Calculated properties

r2SCAN+rVV10 gives C₆H₃Cl₂OTl (C2) a volume of 14.6 Å³/atom. r2SCAN gives Ti2ON2 (P1) a volume of 10.5 Å³/atom. r2SCAN gives TaNi15Ge4 (P4/mmm) a volume of 11.2 Å³/atom. r2SCAN gives VNiRuGa (I-4m2) a volume of 12.7 Å³/atom. r2SCAN predicts that Ir₄InB₄ (P4₂/n) has a volume of 12.9 Å³/atom. r2SCAN+U predicts that Li₃Fe₂TiO₆ (P-1) has a volume of 9.2 Å³/atom. r2SCAN+U+rVV10 gives CrNpCl6 (C2/m) a volume of 25.6 Å³/atom. r2SCAN+rVV10 gives K3AcPu2S6 (C2/m) a volume of 28.1 Å³/atom. r2SCAN gives Tm₃Cu₄Sn₄ (C2/m) a volume of 19.9 Å³/atom. When it is measured, the volume is 19.97 Å³/atom (diffraction). r2SCAN gives W₂Mn₅SiB₂ (P4/mbm) a volume of 10.6 Å³/atom. r2SCAN predicts that Ti₂Se₃ (C2/c) has a volume of 20.5 Å³/atom. r2SCAN gives Eu2Te4O11 (C2/c) a volume of 15.1 Å³/atom. As measured, Eu2Te4O11 (C2/c) has a volume of 14.77 Å³/atom (diffraction). r2SCAN gives Sc₂In₃ (Fdd2) a volume of 22.9 Å³/atom. r2SCAN gives Ti2Mo (C2/m) a volume of 16.3 Å³/atom. r2SCAN+U predicts that GdNiB5O10 (P21/c) has a volume of 8.9 Å³/atom. When GdNiB5O10 (P21/c) is measured, the volume is 8.91 Å³/atom (diffraction). r2SCAN predicts that SrCa₇Mg₅ (Imm2) has a volume of 35.4 Å³/atom. r2SCAN+rVV10 predicts that C₁₂H₁₈O₄ (P-1) has a volume of 8.1 Å³/atom. r2SCAN+rVV10 predicts that C5H7FO4 (P21/c) has a volume of 8.5 Å³/atom. Measurements on C5H7FO4 (P21/c) find a volume of 9.04 Å³/atom (120 K, diffraction). r2SCAN predicts that RbK₃Cd₂Sn₂ (Pm) has a volume of 38.9 Å³/atom. r2SCAN gives Sr2CdIrO6 (P21/c) a volume of 13.6 Å³/atom. r2SCAN+rVV10 predicts that SrYAuTe₃ (Pnma) has a volume of 30.6 Å³/atom. r2SCAN predicts that Ti₂AlSn (P4/mmm) has a volume of 17.5 Å³/atom. r2SCAN predicts that ReP₂O₇ (P-1) has a volume of 13.3 Å³/atom. r2SCAN predicts that Rh₂PdSb (I4/mmm) has a volume of 15.4 Å³/atom.